Calculated properties

According to r²SCAN, LaCoGa$_{2}$ (Cmcm) has a formation energy per atom of -0.45 eV per atom.
At the r2SCAN shifted to the HSE06 gap level, KBa$_{2}$NpO$_{5}$ (Immm) shows a RI at 589 nm (along a) of 1.88, a n$_{b}$(589 nm) of 1.88 and an index of refraction for c-polarized light (589 nm) of 1.96.
When C4H5DyN2O7S (P21/c) is measured, the volume is 10.40 Å³/atom (293 K, diffraction). According to r2SCAN+rVV10, C4H5DyN2O7S (P21/c) has an atomic volume of 10.1 Å³ per atom.
According to r2SCAN+rVV10 shifted to the HSE06 gap, RbHoMgBr$_{6}$ (P$\bar{3}$1c) has a refractive index for 589 nm light polarised normal to the c axis of 1.77 and an index of refraction for c-polarized light (589 nm) of 1.76.
According to r²SCAN, Li3Sc(BO3)2 (P21/c) has an average volume of lithium atoms by Bader partitioning of 3.1 Å^3, an average volume of scandium atoms by Bader partitioning of 8.3 Å^3, an average volume of boron atoms by Bader partitioning of 1.5 Å^3 and an average volume of oxygen atoms by Bader partitioning of 15.7 Å^3.
According to r²SCAN, AcAg$_{2}$ (P6/mmm) has a plasma frequency of 5.11 eV, an rms band velocity at the Fermi level of 7.19 ×10⁵ m/s, a resistivity–mean free path product (ρλ) of 14.0 ×10⁻¹⁶ Ω m², a minimum plasma frequency of 3.95 eV, a highest plasma frequency ω$_{p}$ in any direction of 5.61 eV and a ρλ along the most favorable axis of 11.9 ×10⁻¹⁶ Ω m².
According to r²SCAN, La$_{4}$Ir$_{3}$Ga$_{16}$ (P4/mmm) has a free-carrier plasma energy without interband screening of 2.68 eV, a minimum Drude plasma frequency over polarization directions of 1.76 eV, a lowest-energy plasmon of 14.16 eV, a solar-weighted absorptance of an optically thick sample of 43 %, a visible light transmittance of a 10 nm film of 18 % and a width of the energy range where the principal components of Re ε differ in sign of 0.00 eV.
According to HSE, PbLa$_{2}$Cl$_{8}$ (C2/m) has a calculated band gap of 4.56 eV.
At the r2SCAN+rVV10 level, Rb3K2As4 (C2/m) shows a nearest-neighbour spacing d(As–As) of 2.41 Å, a minimum K–As interatomic distance of 3.42 Å and a minimum Rb–As interatomic distance of 3.52 Å.
According to r2SCAN shifted to the HSE06 gap, scheelite LiEuF$_{4}$ has a long-wavelength refractive index of 1.47, a high-frequency dielectric constant of 2.15, a refractive index at a wavelength of 589 nm of 1.47, a birefringence in the long-wavelength limit of 0.019, a birefringence Δn at 589 nm of 0.020 and an Abbe number (ν$_{d}$) of 110.
At the r²SCAN level, K3TiOF5 (Cm) shows an electron effective mass along the b axis of 17 m₀.
At the r²SCAN level, Nb6PdSn (Cmmm) shows an average net Bader charge per Nb atom of 0.38 e, an average net Bader charge per Pd atom of -1.33 e and an average net Bader charge per Sn atom of -0.96 e.
According to r²SCAN, Sr$_{2}$Pt$_{3}$Zn (P6$_{3}$/mmc) has a magnitude of the Zn quadrupole coupling constant of 21.6 MHz and a frequency of the uppermost Zn NQR line of 6.48 MHz.
At the r²SCAN level, Ti$_{2}$TaW (Imma) shows a width of the energy range where the principal components of Re ε differ in sign of 0.00 eV and a mean imaginary dielectric constant ε₂ due to interband transitions at wavelengths of 800 to 2500 nm of 38.
At the r2SCAN+rVV10 shifted to the HSE06 gap level, Rb$_{6}$AuBr$_{5}$ (C2/m) shows a direct optical absorption onset E$_{onset}$ at 1 μm⁻¹ of 4.52 eV, a calculated excess of the optical onset over the energy gap of 0.02 eV, a direct optical absorption onset E$_{onset}$ at 10 μm⁻¹ of 4.60 eV, a direct absorption coefficient at 589 nm of 0.00 per μm and a photovoltaic efficiency limit of a 0.5 μm film from direct optical transitions of 0.0 %.
At the r²SCAN level, Y$_{2}$ZnGa (P4/mmm) shows a zz component of the Ga electric-field-gradient tensor in its principal axis system of 1.30 ×10²¹ V/m², an EFG asymmetry parameter η at the Ga site of 0.00, a magnitude of the Ga quadrupole coupling constant of 5.37 MHz and a frequency of the uppermost Ga NQR line of 2.69 MHz.
According to r2SCAN+rVV10, RbMnBi (P4/nmm) has a pressure derivative of the band gap of 120 meV/GPa, a calculated volume deformation potential of the band gap a$_{V}$ of -2.72 eV, a calculated dE_g^dir/d ln V of -2.72 eV, a logarithmic volume derivative of the magnetic moment of 0.13 and a bulk modulus under hydrostatic loading of 22.7 GPa.
At the r2SCAN shifted to the HSE06 gap level, Sr$_{4}$IrO$_{6}$ (R$\bar{3}$c) shows a calculated excess of the optical onset over the energy gap of 0.03 eV, a direct optical absorption onset E$_{onset}$ at 10 μm⁻¹ of 1.49 eV, a direct absorption coefficient at 589 nm of 2.3 per μm and a photovoltaic efficiency limit of a 0.5 μm film from direct optical transitions of 21.3 %.
At the r²SCAN level, MnCuP (Pnma) shows a magnitude of the Cu quadrupole coupling constant of 4.01 MHz, a frequency of the uppermost Cu NQR line of 2.01 MHz, a zz component of the P electric-field-gradient tensor in its principal axis system of 1.80 ×10²¹ V/m² and an EFG asymmetry parameter η at the P site of 0.51.
At the r²SCAN level, MgRh$_{2}$Al$_{2}$ (P4/mbm) shows a K$_{0}$ of 154 GPa.
According to r2SCAN+rVV10, C$_{7}$H$_{12}$O$_{2}$ (P2$_{1}$) has a DOS effective mass m$_{d}$* of the conduction band of 13 m₀, a N$_{C}$ (300 K) of 1.2e+21 cm⁻³, an energy separation to the next conduction band of 0.00 eV, a m$_{h}$* of 4.7 m₀, a m*$_{DOS}$,h of 7.0 m₀ and a N$_{v}$ at 300 K of 4.6e+20 cm⁻³.
According to HSE, Zn$_{3}$Fe$_{4}$Mo$_{6}$O$_{24}$ (P$\bar{1}$) has a calculated band gap of 1.59 eV.
According to r2SCAN shifted to the HSE06 gap, CaCu$_{2}$GeSe$_{4}$ (I$\bar{4}$2m) has a refractive index for 589 nm light polarised normal to the c axis of 3.21 and an index of refraction for c-polarized light (589 nm) of 3.16.
At the r²SCAN level, Ti$_{4}$Al$_{2}$CN (P$\bar{3}$m1) shows a zz component of the Al electric-field-gradient tensor in its principal axis system of -4.31 ×10²¹ V/m², an EFG asymmetry parameter η at the Al site of 0.00, a magnitude of the Al quadrupole coupling constant of 15.3 MHz, a frequency of the uppermost Al NQR line of 4.58 MHz, a zz component of the C electric-field-gradient tensor in its principal axis system of 0.35 ×10²¹ V/m² and an EFG asymmetry parameter η at the C site of 0.00.
At the r²SCAN level, Nd3NiGa10 (Pmmm) shows a plasma frequency of 3.58 eV, an rms band velocity at the Fermi level of 6.37 ×10⁵ m/s, a resistivity–mean free path product (ρλ) of 25.8 ×10⁻¹⁶ Ω m², a minimum plasma frequency of 2.12 eV, a highest plasma frequency ω$_{p}$ in any direction of 4.13 eV and a ρλ along the most favorable axis of 19.2 ×10⁻¹⁶ Ω m².
At the r²SCAN level, Sr$_{2}$Pd$_{4}$AuSb$_{3}$ (P$\bar{4}$m2) shows a DOS(E$_{F}$) (with SOC) of 0.43 per eV per atom.
According to r²SCAN, DyRuGa$_{3}$ (Pm$\bar{3}$m) has a minimum Ru–Ga interatomic distance of 2.65 Å and a minimum Dy–Ga interatomic distance of 2.94 Å.
At the r²SCAN level, Ca2HfTaAs4 (P2/m) shows a C$_{46}$ of 24.6 GPa.
Experiment gives ZnSe (F-43m) a shear modulus of 29.1 GPa, a Young's modulus of 70 GPa (polycrystal, CVD) and a Poisson's ratio of 0.29. Experiment gives ZnSe (cubic, F-43m) a density of 5.26 g/cm³. Experiment gives ZnSe (zincblende, F-43m) a bulk modulus of 64.7 GPa (low-temperature limit). According to r²SCAN, 6H-zinc selenide has a G of 30.0 GPa, a Young's modulus of 78.0 GPa, a Poisson's ratio ν of 0.30, a ρ$_{calc}$ of 5.27 g/cm3, a bulk modulus under hydrostatic loading of 65.1 GPa and an elastic anisotropy index Aᵁ of 0.17.
At the r²SCAN level, MgRu$_{2}$P (Cmcm) shows a K$_{0}$ of 161 GPa.
At the r2SCAN shifted to the HSE06 gap level, BaTcF$_{6}$ (R$\bar{3}$) shows a refractive index for 589 nm light polarised normal to the c axis of 1.62 and an index of refraction for c-polarized light (589 nm) of 1.66.
At the r²SCAN level, RbFe$_{2}$S$_{3}$ (Cmcm) shows a zz component of the Rb electric-field-gradient tensor in its principal axis system of 0.92 ×10²¹ V/m², an EFG asymmetry parameter η at the Rb site of 0.18, a magnitude of the Rb quadrupole coupling constant of 2.96 MHz, a frequency of the uppermost Rb NQR line of 1.49 MHz, a zz component of the Fe electric-field-gradient tensor in its principal axis system of 3.05 ×10²¹ V/m² and an EFG asymmetry parameter η at the Fe site of 0.49.